In₂ZrCl₆ [P3̄m1, #164] was studied in DFT (LDA), where its volume equals 24.7 Å³/atom.
CsK2AsO4 [I-42m] (at 5 GPa) was studied in DFT (LDA), where its volume equals 17.1 Å³/atom.
Within DFT-r2SCAN, ordered Ti₂Ga₀.₅Al₀.₅N [P6̄m2, #187] is found to have a volume of 13.0 Å³/atom.
Within DFT-r2SCAN, ordered BaYAgS₂Te₀.₅Se₀.₅ [Amm2, #38] is found to have a volume of 27.2 Å³/atom.
ZnO [F-43m] was studied in DFT-PBEsol, where its volume equals 11.8 Å³/atom. As measured, ZnO (P63mc) has a volume of 11.90 Å³/atom (298 K, diffraction).
Within DFT-PBEsol, SrCa4CdSe6 [C2/m] (-3.6% biaxial strain in the (010) plane) is found to have a volume of 24.5 Å³/atom.
Within r2SCAN+D3(BJ), Sn₃P₄ [P4̄3m, #215] is found to have a volume of 24.8 Å³/atom.
Within AM05, Sc₃GaO [P6₃/mmc, #194] is found to have a volume of 16.2 Å³/atom.
KAgZrF₆ [P312, #149] was studied in BLYP, where its volume equals 19.7 Å³/atom.
Within DFT-r2SCAN, GePb₂Te₃ [P3̄m1, #164] is found to have a volume of 32.0 Å³/atom.
In₃Al₃Sb₂As₄ [P3m1, #156] (ε_biax = -2% in the (112̄0) plane) was studied in DFT-r2SCAN, where its volume equals 27.1 Å³/atom.
Within DFT (LDA), KMg₄PAs₂ [P4/mmm, #123] is found to have a volume of 23.2 Å³/atom.
chalcopyrite CuBS₂ was studied in vdW-DF, where its volume equals 15.3 Å³/atom.
Mn₃Pt₂ [P4/mmm, #123] (ε_[100] = -2%, uniaxial) was studied in PET-OMat-S (machine-learned potential) (remark: not the ground state), where its volume equals 14.5 Å³/atom.
Sc₃TiRh₂ [P4mm, #99] was studied in DFT-r2SCAN, where its volume equals 18.5 Å³/atom.
Within DFT-PBEsol, Sn4Ge2Si3C3 [P1] (remark: doubtful: it relaxed to a cell whose proportions differ from the given one's by over 8%) is found to have a volume of 19.5 Å³/atom.
Within PET-MAD-S 1.6 (machine-learned potential), HgAt [F-43m] is found to have a volume of 47.9 Å³/atom.
ordered SrRu₂GeAs₀.₅P₀.₅ [Amm2, #38] was studied in MACE-MPA-0 (machine-learned potential), where its volume equals 19.5 Å³/atom.
Within DFT-r2SCAN, LaIr2Al2B [P4/mmm] is found to have a volume of 16.8 Å³/atom.
aluminum nitride [F4̄3m, #216] was studied in DFT (LDA), where its volume equals 10.2 Å³/atom. As measured, AlN (P63mc) has a volume of 10.43 Å³/atom (diffraction).
Within DFT (LDA), ordered Hf₀.₇₅Zr₀.₂₅H₂ [I4/mmm, #139] is found to have a volume of 8.4 Å³/atom.
Within DFT-r2SCAN, CuInSn [R-3m] is found to have a volume of 21.4 Å³/atom.
HfPdPtAu [F222, #22] was studied in PET-OMAD-S (machine-learned potential), where its volume equals 16.3 Å³/atom.
Within DFT (LDA), KCaIrH₆ [F4̄3m, #216] is found to have a volume of 11.1 Å³/atom.